Calculated properties

GGA-PBE gives SnFe4Zr2C (P4/mmm, tetragonal) (on the lattice of Ti2Fe4SnC) (remark: doubtful) a density of states N(E) averaged over approximately EF ± 0.2 eV of 0.295 states/eV per atom.
GGA-PBEsol predicts that PbSnBa2O6 (P4/mmm, tetragonal) (remark: doubtful) has a density of states N(E) averaged over approximately EF ± 0.2 eV of 0.054 states/eV per atom.
vdW-DF gives AuCoSi4 (R-3m, rhombohedral) (+1.6% biaxial strain in the (10-10) plane, other dimensions held) a density of states N(E) averaged over approximately EF ± 0.2 eV of 0.360 states/eV per atom.
GGA-PBE gives ZnPdTi2 (P4/mmm, tetragonal) a density of states N(E) averaged over approximately EF ± 0.2 eV of 1.045 states/eV per atom and an average Fermi velocity of 2.724 10⁵ m/s.
GGA-PBE predicts that ordered In0.75Ga0.25 (Cmmm, orthorhombic) (-1.5% biaxial strain in the (100) plane) has a density of states N(E) averaged over approximately EF ± 0.2 eV of 0.398 states/eV per atom.
r2SCAN+rVV10 gives NiPtS2 (R3m, rhombohedral) a density of states N(E) averaged over approximately EF ± 0.2 eV of 0.543 states/eV per atom and an average Fermi velocity of 5.267 10⁵ m/s.
GGA-PBEsol gives IrSrBaO4 (I4mm, tetragonal) (+4.5% shear strain between [100] and [001]) a density of states N(E) averaged over approximately EF ± 0.2 eV of 0.531 states/eV per atom, a strain energy Es of 4.705 meV/atom and a shearing stress (τ) of 2.327 GPa.
GGA-PBE predicts that Hf2W2NbN5 (Cm) has a density of states N(E) averaged over approximately EF ± 0.2 eV of 0.300 states/eV per atom.
r²SCAN predicts that Ni6SbS2 (I4mm) has a density of states N(E) averaged over approximately EF ± 0.2 eV of 0.752 states/eV per atom.
LDA (VWN) gives SnIn2Ag2 (Cm, monoclinic) (+2% biaxial strain in the (100) plane) a density of states N(E) averaged over approximately EF ± 0.2 eV of 0.390 states/eV per atom.
GGA-PBEsol predicts that Ga2MnTi (Cmmm, orthorhombic) (+0.75% biaxial strain in the (001) plane) has a density of states N(E) averaged over approximately EF ± 0.2 eV of 0.668 states/eV per atom, a spin polarisation near the Fermi level of 6.46 %, a largest atomic spin magnetic moment of 2.546 μB, a strain energy Es of 0.986 meV/atom and a mean biaxial stress (tension positive) of 1.312 GPa.
WC gives VNbCN (R3m) (-0.8% biaxial strain in the (0001) plane) a density of states N(E) averaged over approximately EF ± 0.2 eV of 0.423 states/eV per atom and an average Fermi velocity of 4.648 10⁵ m/s.
PW91 gives TaN (P-6m2, hexagonal) (on the lattice of WN) a density of states N(E) averaged over approximately EF ± 0.2 eV of 0.032 states/eV per atom.
GGA-PBE predicts that fluorite-type SnO2 has a density of states N(E) averaged over approximately EF ± 0.2 eV of 0.015 states/eV per atom and a relative energy E_rel (reference: P3221 structure) of -74.86 meV/atom.
LDA predicts that L12 Zn3Ti has a density of states N(E) averaged over approximately EF ± 0.2 eV of 0.774 states/eV per atom and an average Fermi velocity of 3.620 10⁵ m/s.
r²SCAN gives MoP2 (C2/m) a density of states N(E) averaged over approximately EF ± 0.2 eV of 0.209 states/eV per atom.
LDA gives MnInO3 (P6_3/mmc, hexagonal) (remark: not the ground state) a density of states N(E) averaged over approximately EF ± 0.2 eV of 0.183 states/eV per atom, a spin polarisation near the Fermi level of 22.75 % and a largest atomic spin magnetic moment of 3.752 μB. Measurements on MnInO3 (P63cm) find an ordered moment of 3.25 μB (for Mn, at 1.5 K, by neutron diffraction, on a powder).
PW91 gives CuCo (Cmmm, orthorhombic) a density of states N(E) averaged over approximately EF ± 0.2 eV of 0.901 states/eV per atom, a spin polarisation near the Fermi level of -64.27 % and a largest atomic spin magnetic moment of 1.640 μB.
AM05 predicts that NbTaCN (P3m1, trigonal) (+2.4% uniaxial strain along [0001]) has a density of states N(E) averaged over approximately EF ± 0.2 eV of 0.543 states/eV per atom and an average Fermi velocity of 3.631 10⁵ m/s.
LDA predicts that PdRuCu6N2 (P4/mmm, tetragonal) has a density of states N(E) averaged over approximately EF ± 0.2 eV of 0.565 states/eV per atom, a spin polarisation near the Fermi level of -53.07 % and a largest atomic spin magnetic moment of 1.136 μB.
LDA predicts that Ta2NbTi2C5 (R3m, rhombohedral) (-2% uniaxial strain along [1-100]) has a density of states N(E) averaged over approximately EF ± 0.2 eV of 0.292 states/eV per atom, a strain energy Es of 6.817 meV/atom and a stress along the uniaxial loading direction (positive for tension) of -10.77 GPa.
GGA-PBE predicts that Ti3TaSi4 (Pmmm, orthorhombic) (+4.5% biaxial strain in the (001) plane, other dimensions held) has a density of states N(E) averaged over approximately EF ± 0.2 eV of 0.648 states/eV per atom.
GGA-PBE predicts that MoSbS3 (P3m1) has a density of states N(E) averaged over approximately EF ± 0.2 eV of 0.502 states/eV per atom.
GGA-PBE predicts that Cu3Co (Cmmm, orthorhombic) (+1% uniaxial strain along [100]) has a density of states N(E) averaged over approximately EF ± 0.2 eV of 0.678 states/eV per atom, an average Fermi velocity of 3.447 10⁵ m/s, a spin polarisation near the Fermi level of -49.05 % and a largest atomic spin magnetic moment of 1.337 μB.